DFT (LDA) run on hexagonal C3 Si1 Sn4 in P-6m2 (remark: doubtful) finished: DOS near E_F (about ±0.2 eV) = 0.346 states/eV per atom
HSEsol run on monoclinic As4 Nb3 Se4 Ta1 in C2, at 10 GPa finished: DOS near E_F (about ±0.4 eV) = 0.410 states/eV per atom
DFT-PBEsol run on Mn2Rh5Cu in I4/mmm, at 4 GPa (remark: not the ground state) finished: dilatation ΔV/V = -1.691 %
DFT-r2SCAN run on cubic Bi1 Hg1 Na1 Sr1 in F-43m, -3% biaxial strain in the (001) plane finished: average volume per atom = 29.4 Å^3/atom
MS1 run on tetragonal Al1 C1 Ni2 Ru1 in P4/mmm finished: DOS near E_F (about ±0.2 eV) = 0.439 states/eV per atom
SevenNet-l3i5 (machine-learned potential) run on Al2HfVN4 in R3m finished: average volume per atom = 9.6 Å^3/atom
DFT-PBEsol run on InGa3AsSb3 in Amm2 finished: polycrystalline shear modulus in the Voigt-Reuss-Hill approximation = 28.35 GPa, Hill Young's modulus E_H = 72.01 GPa, Hill-averaged Poisson ratio = 0.270, estimated Vickers hardness (empirical correlation) = 4.281 GPa, longitudinal acoustic velocity (polycrystalline average) = 4.020 km s⁻¹, v_t (polycrystal) = 2.256 km s⁻¹
DFT-r2SCAN run on monoclinic H2 K1 O3 P1 Se1 in Cm, +3.6% shear strain between [100] and [010] finished: average electron effective mass = 0.44 mₑ
DFT-PBEsol run on tetragonal Au1 B1 Se2 in I-42d finished: lowest q = 0 optical phonon frequency ν_opt (minus sign if imaginary) = -26.58 1/cm
DFT-HSE06 run on trigonal Ba1 Hf1 O8 Sb2 in P-3m1 finished: average volume per atom = 17.9 Å^3/atom
DFT (LDA) run on Ca3GeO in Imma, +1.5% uniaxial strain along [010] finished: calculated bandgap = 0.00 eV; vs lab value: unstrained Ca3GeO (Imma): band gap = 0.8 eV (powder, diffuse reflectance)
DFT-r2SCAN run on tetragonal Cd1 Hg2 Mg1 Se4 in P4mm, on the lattice of MgCdHg2S4 finished: mean NN distance = 2.681 Å, mean distance d_avg of the 6 nearest atoms from the Se site = 2.729 Å
SCAN+rVV10 run on cubic Ca1 F6 In1 in Fm-3m finished: average volume per atom = 19.9 Å^3/atom
DFT-PBEsol run on rhombohedral Al1 Ba1 Co1 Zn1 in R3m, +3% biaxial strain in the (11-20) plane finished: average volume per atom = 23.0 Å^3/atom
AM05 run on tetragonal Cr1 Pt3 in I4/mmm, spins up-down-up-down finished: DOS near E_F (about ±0.4 eV) = 1.052 states/eV per atom, maximum local spin moment = 2.415 μB, relative energy (ferromagnetic start = 0) = -92.42 meV per Cr atom; vs lab value: Cr1 Pt3 (Pm-3m): ordered moment = 2.88 μB (for Cr, polarized neutron diffraction)
DFT-r2SCAN run on trigonal Cu1 In1 Ni2 Sb1 in P3m1 finished: bulk modulus = 127 GPa
DFT-HSE06 run on rhombohedral Ag2 Al1 Mg1 Sc4 in R-3m, +2.25% uniaxial strain along [11-20] finished: calculated bandgap = 0.00 eV
DFT-PBEsol run on cubic Pb3 S4 Sn1 in Pm-3m finished: polycrystalline shear modulus in the Voigt-Reuss-Hill approximation = 32.84 GPa, Hill Young's modulus E_H = 83.36 GPa, elastic constant C11 = 149.6 GPa, elastic constant C12 = 15.52 GPa, elastic constant C44 = 19.46 GPa, Hill-averaged Poisson ratio = 0.269
TASK run on orthorhombic Hg1 Pb2 Se1 Te2 in Imm2 finished: calculated bandgap = 0.00 eV
DFT-r2SCAN run on rhombohedral Ga1 Sb5 Sc2 Y2 in R-3m finished: average volume per atom = 27.1 Å^3/atom
MACE-MPA-0 (machine-learned potential) run on La2FeRhGe4 in Amm2, +1.5% biaxial strain in the (010) plane finished: elastic strain energy = 4.640 meV/atom, avg. in-plane stress (+ = tension) = 2.368 GPa
DFT-PBEsol run on orthorhombic O8 Sc2 Ta1 V1 in Amm2 (remark: doubtful) finished: reciprocal of the direction-averaged inverse hole effective mass = 2.117 mₑ
DFT-r2SCAN run on rhombohedral Hg3 Mg1 S1 Te3 in R3m finished: elastic constant C44 = 10.84 GPa, Hill-averaged Poisson ratio = 0.363, longitudinal acoustic velocity (polycrystalline average) = 2.979 km s⁻¹, v_t (polycrystal) = 1.381 km s⁻¹, Debye temperature (elastic) = 144.9 K
DFT-HSE06 run on FePO in P21/c finished: average volume per atom = 10.9 Å^3/atom